DFT results

We ran r2SCAN+rVV10 on orthorhombic W<sub>3</sub>VS<sub>8</sub> [Pmm2] (+3.6% shear, axes [001] and [100]) and found that its calculated band gap E<sub>g</sub> is 0.00 eV.

When cubic LiCo<sub>3</sub>C [Pm-3m] is calculated with DFT-PBEsol, the calculated band gap E<sub>g</sub> is 0.00 eV.

When Sc2Sn2O7 [Fd-3m] (at 12 GPa) is calculated with HSEsol, the calculated band gap E<sub>g</sub> is 4.71 eV.

We ran PBE0 on tetragonal In<sub>2</sub>GaAlSb<sub>4</sub> [P-4m2] (+3% strain along [001], no Poisson relaxation) and found that its calculated band gap E<sub>g</sub> is 0.00 eV.

When Lu2Se3 [R-3c] (on the lattice of Lu2S3) is calculated with DFT-PBEsol, the calculated band gap E<sub>g</sub> is 1.32 eV.

As measured, NiMn (L1_0, P4/mmm) at ambient pressure has a band gap of 0 eV (a metal, no gap). When CsCl-type NiMn (under 15 GPa pressure) is calculated with rSCAN, the calculated band gap E<sub>g</sub> is 0.00 eV.

We ran DFT (LDA) on In3Sc2AlN6 [P31m] (on the lattice of In3AlGa2N6) and found that its calculated band gap E<sub>g</sub> is 1.64 eV.

Experiment gives unstrained SiC (4H, P63mc) a band gap of 3.25 eV (indirect). We ran LDA (VWN) on 4H-silicon carbide [P6<sub>3</sub>mc] (-2.4% biaxial strain parallel to (0001)) and found that its calculated band gap E<sub>g</sub> is 1.97 eV.

When orthorhombic SrCaRu<sub>2</sub>O<sub>6</sub> [Imm2] (uniaxial strain ε = +1% along [100]) is calculated with DFT-r2SCAN, the calculated band gap E<sub>g</sub> is 0.00 eV.

As measured, unstrained AlP (F-43m) has a band gap of 2.45 eV (300 K, indirect absorption edge). When zinc-blende aluminum phosphide (biaxially strained by +2% in the (001) plane, cell otherwise fixed) is calculated with DFT-r2SCAN, the calculated band gap E<sub>g</sub> is 1.86 eV.

We ran DFT-PBE on scheelite-type NaO4I [I41/a] and found that its calculated band gap E<sub>g</sub> is 1.76 eV.

We ran GW (G0W0 from PBE) on rhombohedral ScInN<sub>2</sub> [R-3m] (uniaxial strain ε = +3% along [0001]) and found that its calculated band gap E<sub>g</sub> is 2.33 eV.

When orthorhombic LaAu [Cmcm] (+0.5% biaxial strain parallel to (001)) is calculated with DFT-r2SCAN, the calculated band gap E<sub>g</sub> is 0.00 eV.

When trigonal Sn<sub>2</sub>GeSi [P3m1] is calculated with PW91+SOC, the calculated band gap E<sub>g</sub> is 0.00 eV.

We ran HSE06@PBE on orthorhombic Si<sub>2</sub>GeO<sub>6</sub> [C222] (-1% biaxial strain parallel to (100)) and found that its calculated band gap E<sub>g</sub> is 6.61 eV.

When monoclinic RuCoIr<sub>2</sub>Si<sub>8</sub> [P2/m] (uniaxial strain ε = +3% along [010]) is calculated with DFT-PBEsol, the calculated band gap E<sub>g</sub> is 0.00 eV.

When orthorhombic HfZrTi<sub>2</sub>NbN<sub>5</sub> [Imm2] (+2% strain along [010], no Poisson relaxation) is calculated with DFT-r2SCAN, the calculated band gap E<sub>g</sub> is 0.00 eV.

When monoclinic In<sub>2</sub>PtBi<sub>2</sub> [C2/c] (+3.6% biaxial strain parallel to (001)) is calculated with DFT-PBE, the calculated band gap E<sub>g</sub> is 0.00 eV.

When SrRuPt [Imma] (on the lattice of SrFePt) is calculated with DFT-PBEsol, the calculated band gap E<sub>g</sub> is 0.00 eV.

When rhombohedral LaScBiAlO<sub>6</sub> [R3] (uniaxial strain ε = -3.6% along [1-100]) is calculated with GW (G0W0 from PBE), the calculated band gap E<sub>g</sub> is 3.63 eV.

When NiAs-type nickel(II) telluride (biaxially strained by -1.5% in the (0001) plane, cell otherwise fixed) is calculated with DFT-PBEsol, the calculated band gap E<sub>g</sub> is 0.00 eV.

When monoclinic TaMoW<sub>2</sub> [P2/m] is calculated with r2SCAN+SOC, the calculated band gap E<sub>g</sub> is 0.00 eV.

When tetragonal Ca<sub>2</sub>TiRuO<sub>6</sub> [I4/m] is calculated with PBE+rVV10L, the calculated band gap E<sub>g</sub> is 0.00 eV.

We ran GW (G0W0 from PBE) on Hf2PtNiGe2 [P-4m2] (+2% biaxial strain in the (001) plane) and found that its calculated band gap E<sub>g</sub> is 0.75 eV.